DFT results

Within SevenNet-l3i5 (machine-learned potential), intermetallic Fe2PdMn [P3m1, No. 156] (under biaxial strain of +2% in the (0001) plane) (remark: not the ground state; doubtful: it relaxed to a cell whose proportions differ from the given one's by over 8%) is found to have a cell volume per atom of 13.5 A^3/atom. Within AM05, AgAl [R-3m] (+2.4% uniaxial strain along [0001]) is found to have a cell volume per atom of 16.4 A^3/atom. hafnium titanium vanadium nitride (HfTi3VN5) [R3m, No. 160] was studied in PBE, where its ΔEf equals -1.56 eV per atom. Gd2Co7-type La2Ni7 (under biaxial strain of -1% in the (0001) plane) was studied in PBEsol, where its (0001) out-of-plane strain equals 0.877 %. In experiments on MnCr2S4 (Fd-3m), the ordered moment is 4.7 μB (powder, for Mn, 4.2 K, neutron diffraction). spinel MnCr2S4 [Fd-3m] was studied in PBE (remark: not the ground state), where its max. atomic spin moment ms equals 4.082 μ_B. In experiments on GeSe (Pnma), the volume is 22.57 Å³/atom (diffraction). rock-salt GeSe [Fm-3m] was studied in r2SCAN, where its cell volume per atom equals 22.2 A^3/atom. CsCl-type LuAu was studied in PBEsol, where its density of states within about 0.2 eV of the Fermi energy equals 0.479 states/eV per atom, its average vF equals 7.128 10⁵ m/s, its Hill-averaged shear modulus GH equals 42.22 GPa, its Young's modulus (Voigt–Reuss–Hill average) equals 112.0 GPa, its elastic modulus C11 equals 153.8 GPa and its elastic modulus C12 equals 84.25 GPa. lanthanum iron aluminum oxide (La2FeAlO6) [P4/mmm, No. 123] (under 5 GPa pressure) was studied in PBE, where its total magnetic moment per atom equals 0.25 μB/atom. GaB2N2P [P3m1, No. 156] (under 10 GPa pressure) was studied in PET-OMat-S (machine-learned potential), where its wavenumber of the lowest-lying optical phonon at the Brillouin zone centre (negative if imaginary) equals 115.3 1/cm. ordered Ge0.75Si0.25O2 [Cmmm, No. 65] was studied in r²SCAN+rVV10, where its cell volume per atom equals 9.0 A^3/atom. yttrium lutetium aluminum oxide (YLuAl2O6) [R3, No. 146] was studied in PBE, where its directionally averaged hole effective mass (harmonic mean) equals 0.936 m_e. Within r2SCAN, HfIrSi [P-62m] is found to have a density of 14.12 g/cm^3, a mean nearest-neighbour distance of 2.558 Å, an a of 6.416 Å, a lattice parameter c of 3.947 Å and an average distance from the Ir site to its 12 nearest neighbors of 2.802 Å. Within PBE, BaNCTeCl [P2_1/m, No. 11] (under biaxial strain of -2.4% in the (100) plane) (remark: doubtful) is found to have a directionally averaged hole effective mass (harmonic mean) of 1.276 m_e. ordered Hf0.25Zr0.375Ti0.375N [P2/m, No. 10] was studied in PBE (remark: doubtful: it includes the strain energy of another functional's geometry), where its ΔEf equals -1.68 eV per atom. cubic lead zirconium oxide (under 4 GPa pressure) was studied in HSE06@PBE, where its calculated band gap equals 3.49 eV. Within AM05, B2 MnAu (under biaxial strain of -1.5% in the (111) plane) is found to have a total magnetic moment per atom of 0.00 μB/atom.